Crystal; Symmetry; Case; Method; Remark; Result; experiment
tetragonal Ag2AlGaS4; I-4, #82; -; r²SCAN; without LO-TO splitting; highest optical phonon frequency at Γ 433 cm⁻¹; -
monoclinic LuInGa2O6; Cm, #8; -; WC; -; conduction-band effective mass 0.24 m0; -
InScN2; P3m1; -; SevenNet-0 (machine-learned potential); -; "Hill shear modulus 43.41 GPa; Young's modulus (Voigt–Reuss–Hill average) 117.4 GPa; elastic stiffness constant C11 201.8 GPa; elastic stiffness constant C12 111.6 GPa; elastic stiffness constant C13 105.7 GPa; elastic stiffness constant C33 154.9 GPa"; -
tetragonal SiC3; P-4m2, #115; -; GGA-PBE; -; heat of formation 0.40 eV per atom; -
rhombohedral SiGe; R-3m, #166; -; GFN1-xTB (tight binding); -; compression modulus 78 GPa; -
tetragonal Ga3Al; I4/mmm, #139; at 4 GPa; GGA-PBEsol; -; "density of states N(E) averaged over approximately E_F ± 0.2 eV 0.403 states/eV per atom; Fermi-surface average of v_F 14.42 10⁵ m/s"; -
rhombohedral Ti4HfCN4; R3m, #160; -; PET-OMAD-S (machine-learned potential); -; heat of formation -1.76 eV per atom; -
rutile HfO2; -; +2% biaxial strain in the (001) plane; GGA-PBE; without LO-TO splitting; highest optical phonon frequency at Γ 742 cm⁻¹; unstrained HfO2 (P21/c): highest zone-centre phonon 773 cm⁻¹ (Raman scattering)
B11 TiAg; -; +1.5% biaxial strain in the (001) plane; GGA-PBEsol; doubtful; Fermi-surface average of v_F 2.840 10⁵ m/s; -
cubic Cu2IrGa; Fm-3m, #225; -; PET-OMat-S (machine-learned potential); without LO-TO splitting; highest optical phonon frequency at Γ 206 cm⁻¹; -
rock-salt GeS; Fm-3m, #225; -; r2SCAN+SOC; -; mean atomic volume 19.6 Å3/atom; GeS (Pnma): volume 20.48 Å³/atom (diffraction)
orthorhombic W3Ni2Al4; C222, #21; at 5 GPa; EAM (force field); -; mean atomic volume 15.4 Å3/atom; -
B1 HfN; -; -; r²SCAN; -; mean atomic volume 11.6 Å3/atom; volume 11.53 Å³/atom (diffraction)
hexagonal Ti3Co3GeSi2; P-62m, #189; -; GGA-PBEsol; -; lowest zone-centre optic mode frequency (negative when imaginary) 83.70 cm⁻¹; -
trigonal Ba2SrZr2SnO9; P3m1, #156; -2% biaxial strain in the (0001) plane; GGA-PBE; doubtful; strain energy 11.14 meV atom⁻¹; -
trigonal Ga2AlPAs2; P3m1, #156; -1% biaxial strain in the (0001) plane; GGA-PBE; -; lowest zone-centre optic mode frequency (negative when imaginary) 59.81 cm⁻¹; -
trigonal Pb2SnSeTe2; P-3m1, #164; -; GGA-PBE; -; mean atomic volume 32.7 Å3/atom; -
orthorhombic Rb2MnTe2; Ibam, #72; at 2 GPa; GGA-PBEsol; doubtful; conduction-band effective mass 4.42 m0; -
cubic CsKTeCl6; F-43m, #216; +4.5% biaxial strain in the (111) plane; GGA-PBE; doubtful; conduction-band effective mass 0.77 m0; -
rhombohedral Ta2NbW2C5; R-3m, #166; +3% biaxial strain in the (0001) plane, other dimensions held; GGA-PBEsol; doubtful; density of states N(E) averaged over approximately E_F ± 0.2 eV 0.375 states/eV per atom; -
orthorhombic Ta2O5; Pbam, #55; -; GGA-PBEsol; -; heat of formation -2.81 eV per atom; Ta2O5 (phase not stated): formation enthalpy -2100 kJ/mol, or -3.1 eV/atom (298 K)
cubic InCo7O12; Im-3, #204; -; PBE+U; -; mean atomic volume 9.2 Å3/atom; -
rhombohedral TaNb2Mo3Co7; R3m, #160; -; GGA-PBE; doubtful: it includes the strain energy of another functional's geometry; heat of formation -0.11 eV per atom; -
monoclinic Ca2FeB2O6; P21/c, #14; -; PBE+U; -; largest local spin magnetic moment μ_spin 3.740 μB; -
orthorhombic Sn2CGe; Pmn21, #31; at 3 GPa; r²SCAN; -; theoretical VBM–CBM gap 0.00 eV; -
orthorhombic Pb3SnTi2O9; Cmmm, #65; -; r²SCAN; -; "unit-cell edge length a 5.642 Å; b 16.91 Å; lattice parameter c 3.997 Å; density 8.534 g cm⁻³; mean nearest-neighbor separation 2.100 Å; smallest first-neighbour distance of tin 1.999 Å"; -
cubic Ba2SnTiO6; Fm-3m, #225; -; rigid-ion Morse (force field); -; relative total energy (P4/mmm phase taken as zero) -2.90 meV atom⁻¹; -
cubic BaSrHf2O6; Fm-3m, #225; -0.5% biaxial strain in the (111) plane; PET-MAD-S 1.6 (machine-learned potential); -; mean atomic volume 14.2 Å3/atom; -
Ru2Cu; I4/mcm; -; LDA (VWN); -; density of states N(E) averaged over approximately E_F ± 0.2 eV 1.094 states/eV per atom; -
tetragonal CdInGaSe4; I-4, #82; -4.5% biaxial strain in the (110) plane, other dimensions held; GGA-PBEsol; -; conduction-band effective mass 0.09 m0; -
trigonal Re2S3Te; P3m1, #156; -; DFT-LDA; -; "density of states N(E) averaged over approximately E_F ± 0.2 eV 0.806 states/eV per atom; largest local spin magnetic moment μ_spin 0.000 μB"; -
trigonal Al6N5Sb; P3m1, #156; -; LAK; -; theoretical VBM–CBM gap 0.00 eV; -